When alpha-quartz SiO2 (P3_221) is calculated with non-SCC DFTB (tight binding), the volume is 12.3 Å³/atom. Measurements on it find a volume of 12.55 Å³/atom (diffraction).

We ran rev-vdW-DF2 on Se2S (P2_1) (remark: doubtful) and found that its hole effective mass (harmonic mean over directions) is 1.079 m_0.

When ordered Ba2.5Sr1.5CaZn (I4mm) (47% unlike-species pairs, I4mm ordering) is calculated with r²SCAN, the volume is 48.5 Å³/atom.

When AgY4Mg3 (P4/mmm) (ε_biax = -1.5% in the (110) plane, all other strains zero) is calculated with HSE06, the average DOS within approximately ±0.2 eV of the Fermi level is 0.686 states/eV per atom.